CdAl$_4$As$_4$S (R3m), (10$\bar{1}$0)-plane biaxial strain: -0.5% | DFT-r2SCAN (remark: without LO-TO splitting) | maximum zone-center phonon frequency (no LO-TO splitting) 461 1/cm
ordered CuIn$_{0.5}$Ga$_{0.5}$Se$_2$ (I$\bar{4}$), +2% [110] uniaxial strain, lateral dimensions fixed | DFT-PBEsol (remark: without LO-TO splitting) | maximum zone-center phonon frequency (no LO-TO splitting) 225 1/cm
PSe2 (C2) | MACE-MPA-0+D3(BJ) (machine-learned potential) (remark: doubtful; without LO-TO splitting) | maximum zone-center phonon frequency (no LO-TO splitting) 301 1/cm
Ba$_2$Ag$_3$Ga (Pmm2) | DFT-PBEsol (remark: without LO-TO splitting) | maximum zone-center phonon frequency (no LO-TO splitting) 165 1/cm
Ca$_6$S$_5$Se (C2/m) | DFT-PBEsol (remark: without LO-TO splitting) | maximum zone-center phonon frequency (no LO-TO splitting) 274 1/cm
RbScO$_2$ (P6$_3$/mmc) | PET-OMAD-S (machine-learned potential) (remark: without LO-TO splitting) | maximum zone-center phonon frequency (no LO-TO splitting) 594 1/cm
Sc$_2$Zr$_2$FeRuCo$_2$ (I4mm) | DFT-PBEsol (remark: without LO-TO splitting) | maximum zone-center phonon frequency (no LO-TO splitting) 307 1/cm
La$_2$In$_2$O$_2$Se$_3$S (Pmc2$_1$) | r2SCAN+D3(BJ) (remark: without LO-TO splitting) | maximum zone-center phonon frequency (no LO-TO splitting) 564 1/cm
MgZr$_3$N (Pmmm), -1.2% strain applied along the [100] axis | DFT-PBEsol (remark: without LO-TO splitting) | maximum zone-center phonon frequency (no LO-TO splitting) 596 1/cm
mercuric selenide (R3m) | DFT-PBEsol (remark: without LO-TO splitting) | maximum zone-center phonon frequency (no LO-TO splitting) 176 1/cm [expt.: HgSe (F-43m): highest zone-centre phonon 133 cm⁻¹ (90 K, Raman scattering)]
delta′-niobium mononitride (P6$_3$/mmc), +0.8% strain applied along the [0001] axis | SevenNet-l3i5 (machine-learned potential) (remark: without LO-TO splitting) | maximum zone-center phonon frequency (no LO-TO splitting) 644 1/cm
ordered AlTe$_{0.25}$Se$_{0.25}$S$_{0.5}$ (R3m) | rVV10 (remark: without LO-TO splitting) | maximum zone-center phonon frequency (no LO-TO splitting) 446 1/cm